First-principles data

When FeTaO$_{2}$Se$_{2}$ [P2/m] (+0.75% uniaxial strain along [001]) is calculated with PBEsol, the V/N is 15.7 Å3/atom.

We ran SevenNet-l3i5+D3(BJ) (machine-learned potential) on WS2 [P63/mmc] and found that its second-order elastic constant C$_{44}$ is 10.47 GPa and its Poisson's ratio (Hill) is 0.284.

As measured, LiCl (Fm-3m) has a highest zone-centre phonon of 201 cm⁻¹ (film, far-infrared transmission). When B1 LiCl (-1% uniaxial strain along [111]) is calculated with r²SCAN (remark: doubtful; without LO-TO splitting), the highest-frequency Γ mode without LO–TO splitting is 214 cm^-1.

We ran LDA on CdZn5Te6 [C222] and found that its formation enthalpy is -0.26 eV atom⁻¹.

We ran optB88-vdW on a sheet of VSe2 and found that its electron work function is 5.21 eV.

We ran PBE on hollandite-type KIr$_{4}$O$_{8}$ [I4/m] (-3% biaxial strain in the (001) plane, other dimensions held) and found that its calculated band-gap energy is 0.00 eV.

When Li$_{2}$TaNbO$_{6}$ [R$\bar{3}$] (+1% biaxial strain in the (0001) plane) is calculated with HSE06@PBE, the calculated minimum direct band gap is 4.880 eV.

When MoSSe [P$\bar{3}$m1] (+4.5% uniaxial strain along [0001]) is calculated with PBE+D3(BJ), the wavenumber of the lowest-lying optical phonon at the Brillouin zone centre (negative if imaginary) is 22.71 cm^-1 and the direction-averaged optical dielectric constant is 12.60.

When CsLiGe$_{2}$ [Imm2] is calculated with PBEsol, the wavenumber of the lowest-lying optical phonon at the Brillouin zone centre (negative if imaginary) is -30.07 cm^-1.

When HfOS [P213] is calculated with HSE06@PBE, the calculated band-gap energy is 4.10 eV.

We ran PBE on In8SeSTe6 [Cmm2] (+2% uniaxial strain along [001]) and found that its unit-cell edge length a is 7.111 angstrom, its cell parameter along the b axis is 12.02 angstrom, its unit-cell parameter c is 12.34 angstrom, its calculated density is 5.650 g cm⁻³, its average nearest-neighbor distance is 2.931 angstrom and its shortest Te–neighbor distance in the first coordination shell is 2.850 angstrom.

We ran PET-OMAD-S+D3(BJ) (machine-learned potential) on Sn$_{4}$Se$_{3}$S$_{5}$ [Cm] (remark: without LO-TO splitting) and found that its highest-frequency Γ mode without LO–TO splitting is 311 cm^-1.